Simulation summary

We ran DFT-LDA on ordered Cd0.75Hg0.25Se (Pm-3m, No. 221) and found that its atomic volume is 22.0 A^3/atom. When InSbSSe2 (P3m1, No. 156) (+0.5% strain applied along the [11-20] axis) is calculated with M05-2X, the threshold energy for strong absorption (10 per micrometer) is 3.632 eV, the reflectance R at λ = 589 nm is 27.21 %, the index of refraction n for 589 nm light is 3.181, the k (589 nm) is 0.000, the index of refraction n for 193 nm light is 2.292 and the k (193 nm) is 3.440. We ran DD-PBE0 on UBa2P2O10 (C2/m, No. 12) (+2.25% biaxial strain parallel to (100), zero out-of-plane strain) and found that its computed energy gap is 6.28 eV. When Ga2Co4Fe3 (P-3m1, No. 164) is calculated with SevenNet-l3i5 (machine-learned potential), the VRH shear modulus G is 38.47 GPa, the Hill-averaged Young's modulus is 106.5 GPa, the elastic stiffness coefficient c11 is 258.5 GPa, the elastic stiffness coefficient c12 is 128.0 GPa, the elastic stiffness coefficient c13 is 80.95 GPa and the elastic stiffness coefficient c33 is 286.6 GPa. We ran PET-OMat-S (machine-learned potential) on Ag5Co2S4Br (Imm2) (remark: doubtful: it relaxed to a cell whose proportions differ from the given one's by over 8%) and found that its atomic volume is 19.2 A^3/atom. When Al6Ba4O12Te (I-43m, No. 217) is calculated with HSE06 hybrid DFT, the computed energy gap is 3.74 eV. When ordered Mo0.25W0.75Se1.75Te0.25 (P3m1, No. 156) is calculated with HSE06+D3(BJ), the computed energy gap is 0.93 eV. When Pt2Mo (Immm, No. 71) (under 8 GPa) is calculated with HSE06 hybrid DFT, the computed energy gap is 0.00 eV. When Ni3Co3FeMn (P4mm, No. 99) is calculated with DFT (PBEsol), the formation energy from the elements is -0.01 eV per atom. When C3H6N2S (P21/c, No. 14) is calculated with HSE06+D3(BJ), the atomic volume is 9.4 A^3/atom. When it is measured, the volume is 9.55 Å³/atom (120 K, diffraction). When B1 TlCl (+2% biaxial strain parallel to (110), zero out-of-plane strain) is calculated with AM05, the total energy per atom referenced to zero strain is 3.560 meV per atom and the average of the two in-plane principal stresses (tension taken as positive) is 0.795 GPa. When Bi2Cu4AgNi5 (Cm, No. 8) (at the lattice parameters of Ni5AgCu4Sn2) is calculated with HSE06 hybrid DFT, the computed energy gap is 0.00 eV. We ran optB88-vdW on PbIn2Cl2Br2 (C2/m, No. 12) (+2.4% (001) biaxial strain) and found that its computed energy gap is 1.69 eV. When ordered In0.2Al0.4Ga0.4Sb (Cm, No. 8) (Cm-ordered) is calculated with HSE06 hybrid DFT, the total energy with respect to the Imm2-ordered phase is -0.507 meV per atom. When La2Sb (I4/mmm, No. 139) (+1.2% (001) biaxial strain) is calculated with DFT (PBEsol), the DOS within ~0.2 eV of E_F is 1.400 states/eV per atom, the total energy per atom referenced to zero strain is 2.641 meV per atom and the average of the two in-plane principal stresses (tension taken as positive) is 1.183 GPa. We ran rVV10 on Mo4ReS9Te (Cm) (-2.4% biaxial strain in the (001) plane) and found that its d_max from Re to its first coordination shell is 2.431 Å and its out-of-plane strain normal to (001) is 2.834 %. We ran HSE06 hybrid DFT on CaPb2NAs (P4/mmm, No. 123) and found that its computed energy gap is 0.00 eV. We ran r2SCAN meta-GGA on KBaP (F-43m) and found that its atomic volume is 37.1 A^3/atom. When Al2Ru (Cmcm, No. 63) is calculated with PET-OMat-S (machine-learned potential), the atomic volume is 14.0 A^3/atom. When AlPtWRu (F-43m, No. 216) is calculated with HSE06 hybrid DFT (remark: doubtful: it includes the strain energy of another functional's geometry), the formation energy from the elements is -0.01 eV per atom. We ran DFT (PBEsol) on EuPtAs2 (Cmcm) and found that its magnetic moment per atom is 1.70 μB/atom. When ilmenite NiTiO3 (R-3) is calculated with DFT (PBEsol), the computed minimum direct band gap is 0.946 eV. We ran DFT (PBEsol) on Ge5MoRh4 (P4/mmm, No. 123) and found that its elastic stiffness coefficient c33 is 329.5 GPa, its elastic stiffness coefficient c44 is 23.45 GPa and its Poisson's ratio ν_H in the Hill approximation is 0.429. When ordered GaSi0.5Ge0.5O3 (P31m, No. 157) (under 3 GPa) is calculated with HSE06 hybrid DFT, the effective mass of electrons is 0.34 mₑ. When CuPt12Ti3 (P4/mmm, No. 123) is calculated with SevenNet-0 (machine-learned potential), the VRH shear modulus G is 52.25 GPa, the Hill-averaged Young's modulus is 145.6 GPa, the elastic stiffness coefficient c11 is 282.1 GPa, the elastic stiffness coefficient c12 is 200.0 GPa, the elastic stiffness coefficient c13 is 200.0 GPa and the elastic stiffness coefficient c33 is 281.4 GPa. We ran r2SCAN meta-GGA on B5AlP5As (P3m1, No. 156) (+3% strain applied along the [11-20] axis) and found that its atomic volume is 13.6 A^3/atom. When CuLaS3 (R-3c, No. 167) is calculated with v2-sregTM, the DOS within ~0.4 eV of E_F is 0.406 states/eV per atom. When N (P-1, No. 2) (-1.5% strain applied along the [010] axis) is calculated with HSE06+D3(BJ), the computed minimum direct band gap is 9.223 eV and the direction-averaged hole mass m_h (harmonic mean) is 4.881 mₑ. Measurements on N2 (Pa-3) find an optical gap of 8.5 eV (film, 6 K, VUV absorption). We ran DFT (PBEsol) on InCoFe (I4mm, No. 107) and found that its calculated density is 9.207 g/cc, its average nearest-neighbor distance is 2.519 Å, its a is 2.998 Å, its lattice constant c is 9.212 Å and its average of the 14 shortest interatomic distances from the In site is 2.829 Å. When TiSHBr (R3m) (on the lattice of TiSHCl) is calculated with HSE06+BSE, the binding energy of the lowest zero-momentum exciton is 0.262 eV, the lowest bright exciton energy is 2.035 eV and the threshold energy for strong absorption (10 per micrometer) is 1.921 eV. When Ti2CrRuN4 (P-6m2) is calculated with WC (remark: doubtful: it includes the strain energy of another functional's geometry), the formation energy from the elements is -0.76 eV per atom. We ran PET-OMat-S (machine-learned potential) on Ti4AlGeC2 (P-6m2) and found that its formation energy from the elements is -0.79 eV per atom.